Computed values

YAlN2 in R-3m; PBEsol (remark: without LO-TO splitting); ω_max(Γ) 622 cm-1
3C-silicon carbide in F-43m, (110) in-plane biaxial strain of +0.75%; PBE (remark: without LO-TO splitting); ω_max(Γ) 772 cm-1; vs experiment: unstrained SiC (3C (zinc blende), F-43m): highest zone-centre phonon = 797.5 cm⁻¹ (292 K, FTIR reflectance)
cubic calcium titanate, at p = 1.5 GPa; LDA (remark: without LO-TO splitting); ω_max(Γ) 634 cm-1
AgNaHI in P4mm; PBE (remark: without LO-TO splitting); ω_max(Γ) 846 cm-1
CSi3 in R3m; PBE (remark: without LO-TO splitting); ω_max(Γ) 702 cm-1
hexagonal diamond silicon; LDA (remark: without LO-TO splitting); ω_max(Γ) 508 cm-1; vs experiment: highest zone-centre phonon = 516 cm⁻¹ (4-layer polytype, powder, Raman at room temperature)
InLiO in P4/mmm, (110) in-plane biaxial strain of -1.6%; PET-MAD-S 1.6 (machine-learned potential) (remark: without LO-TO splitting); ω_max(Γ) 365 cm-1
RuNbO4 in Cmmm; MACE-MPA-0 (machine-learned potential) (remark: without LO-TO splitting); ω_max(Γ) 609 cm-1